First-principles data

At the MACE-MPA-0 (machine-learned potential) level, tetragonal CaGdCuO$_4$ in No. 107 shows a lowest optical phonon frequency at Γ (imaginary shown as negative) of 49.79 cm⁻¹.

According to MACE-MPA-0 (machine-learned potential), trigonal Ba$_2$SrHf$_3$O$_9$ in No. 164 has a lowest optical phonon frequency at Γ (imaginary shown as negative) of -67.86 cm⁻¹.

According to DFT (LDA), trigonal GaBPSb in No. 156 has a lowest optical phonon frequency at Γ (imaginary shown as negative) of 75.50 cm⁻¹.

At the GFN1-xTB (tight binding) level, rhombohedral SnC$_7$ in No. 146 shows a lowest optical phonon frequency at Γ (imaginary shown as negative) of 145.0 cm⁻¹.

At the PET-MAD-S 1.6 (machine-learned potential) level, TiNbGe4 in F222 shows a lowest optical phonon frequency at Γ (imaginary shown as negative) of 97.81 cm⁻¹.

According to RPBE, hcp Cu has a lowest optical phonon frequency at Γ (imaginary shown as negative) of 100.5 cm⁻¹.

At the SevenNet-0 (machine-learned potential) level, cubic WS$_3$ in No. 221 (biaxially strained by +4.5% in the (001) plane, cell otherwise fixed) shows a lowest optical phonon frequency at Γ (imaginary shown as negative) of -279.1 cm⁻¹.

At the DFT-PBE level, tetragonal NaLuO$_2$ in No. 141 shows a lowest optical phonon frequency at Γ (imaginary shown as negative) of 82.08 cm⁻¹.

At the DFT-PBEsol level, orthorhombic ordered Na$_{0.5}$Li$_{0.5}$AlO$_2$ in No. 20 shows a lowest optical phonon frequency at Γ (imaginary shown as negative) of 87.08 cm⁻¹.

According to DFT-PBE, rhombohedral ordered Sn$_{0.5}$Ge$_{0.5}$Se$_{0.5}$Te$_{0.5}$ in No. 160 (ε_[0001] = +3%, uniaxial) has a lowest optical phonon frequency at Γ (imaginary shown as negative) of 51.90 cm⁻¹.

According to DFT-PBE, monoclinic ordered Ta$_{0.25}$Nb$_{0.75}$As$_{0.5}$Sb$_{0.5}$ in No. 8 has a lowest optical phonon frequency at Γ (imaginary shown as negative) of 93.22 cm⁻¹.

At the DFT (r2SCAN) level, monoclinic ordered Ba$_{0.5}$Sr$_{0.5}$TiO$_3$ in No. 8 (+4.5% (001) biaxial strain) shows a lowest optical phonon frequency at Γ (imaginary shown as negative) of 79.63 cm⁻¹, an orientationally averaged electronic relative permittivity ε$_r$,∞ of 4.835 and a static refractive index n(0) averaged over directions of 2.199. As measured, Ba0.5Sr0.5TiO3 (alloy, Pm-3m) has an electronic permittivity of 5.37 (298 K, square of refractive index, film deposited at 0% OMR, refractive index squared) and a refractive index of 2.45 (film, at 470 nm, 298 K).

At the DFT (LDA) level, alpha-GeTe in No. 160 (ε_[11$\bar{2}$0] = +0.5%, uniaxial) shows a lowest optical phonon frequency at Γ (imaginary shown as negative) of 79.74 cm⁻¹.

At the DFT-PBEsol level, rock-salt LaSb (biaxially strained by +1.5% in the (001) plane, cell otherwise fixed) shows a lowest optical phonon frequency at Γ (imaginary shown as negative) of 118.4 cm⁻¹.

According to DFT-PBE, hexagonal KBa$_2$PCl$_2$ in No. 187 has a lowest optical phonon frequency at Γ (imaginary shown as negative) of 37.59 cm⁻¹.

According to DFT-PBEsol, rhombohedral CaZnTe$_2$ in No. 166 has a lowest optical phonon frequency at Γ (imaginary shown as negative) of 65.72 cm⁻¹.

At the SevenNet-l3i5 (machine-learned potential) level, tetragonal Ba$_3$MgP$_2$O in No. 123 shows a lowest optical phonon frequency at Γ (imaginary shown as negative) of -118.0 cm⁻¹.

At the MACE-MPA-0 (machine-learned potential) level, Co3PtSi4 in R3 shows a lowest optical phonon frequency at Γ (imaginary shown as negative) of 102.4 cm⁻¹.

At the DFT-PBE level, rhombohedral CdIn$_4$As$_4$Se in No. 160 shows a lowest optical phonon frequency at Γ (imaginary shown as negative) of 28.70 cm⁻¹.

According to DFT-PBEsol, tetragonal ordered PbZr$_{0.5}$Ti$_{0.5}$O$_3$ in No. 99 has a lowest optical phonon frequency at Γ (imaginary shown as negative) of 40.69 cm⁻¹, an orientationally averaged electronic relative permittivity ε$_r$,∞ of 6.536, a static refractive index n(0) averaged over directions of 2.557 and a double refraction (n$_e$ − n$_o$) of -0.085. When PbZr0.5Ti0.5O3 (alloy, P4mm) is measured, the refractive index is 2.54 (film, ellipsometry at 633 nm). When PbZr0.5Ti0.5O3 (perovskite, P4mm) is measured, the electronic permittivity is 5.64 (film, spectroscopic ellipsometry).

According to PET-OMAD-S (machine-learned potential), alpha-ZrSi in No. 62 has a lowest optical phonon frequency at Γ (imaginary shown as negative) of 144.9 cm⁻¹.

At the GFN1-xTB (tight binding) level, rock-salt GeC in Fm-3m (-3% biaxial strain in the (001) plane) shows a lowest optical phonon frequency at Γ (imaginary shown as negative) of -401.9 cm⁻¹.

According to DFT-PBE, a sheet of WSeTe has a lowest optical phonon frequency at Γ (imaginary shown as negative) of 135.8 cm⁻¹.

At the r²SCAN+rVV10 level, GePbC2 in P-6m2 shows a lowest optical phonon frequency at Γ (imaginary shown as negative) of -275.7 cm⁻¹.

According to MACE-MPA-0 (machine-learned potential), orthorhombic Ag$_2$S in No. 63 (biaxially strained by -1.5% in the (001) plane, cell otherwise fixed) (remark: doubtful: it relaxed to a cell whose proportions differ from the given one's by over 8%) has a lowest optical phonon frequency at Γ (imaginary shown as negative) of 41.71 cm⁻¹.

According to WC, tetragonal VTeF$_2$ in No. 123 (remark: not the ground state) has a lowest optical phonon frequency at Γ (imaginary shown as negative) of 61.81 cm⁻¹.

At the rev-vdW-DF2 level, graphite (C) in No. 194 (+1% (0001) biaxial strain) shows a lowest optical phonon frequency at Γ (imaginary shown as negative) of 45.30 cm⁻¹.

At the DFT-PBE level, GaTaC₂ in P6₃mc, hexagonal (cell parameters taken from GaVC₂) shows a lowest optical phonon frequency at Γ (imaginary shown as negative) of 47.68 cm⁻¹.

According to PET-OMat-S (machine-learned potential), monoclinic HfCoPt$_2$Si$_4$ in No. 6 has a lowest optical phonon frequency at Γ (imaginary shown as negative) of 39.84 cm⁻¹.

At the DFT-PBE level, Al2CS in R3m (-2% biaxial strain in the (0001) plane) shows a lowest optical phonon frequency at Γ (imaginary shown as negative) of 143.7 cm⁻¹, an orientationally averaged electronic relative permittivity ε$_r$,∞ of 7.009 and a static refractive index n(0) averaged over directions of 2.647.

At the PBE+D3(BJ) level, trigonal S in No. 154 (ε_[1$\bar{1}$00] = +3%, uniaxial) shows a lowest optical phonon frequency at Γ (imaginary shown as negative) of 129.8 cm⁻¹.

According to DFT-PBE, orthorhombic ordered W$_{0.5}$Mo$_{0.5}$N in No. 25 has a lowest optical phonon frequency at Γ (imaginary shown as negative) of 97.49 cm⁻¹.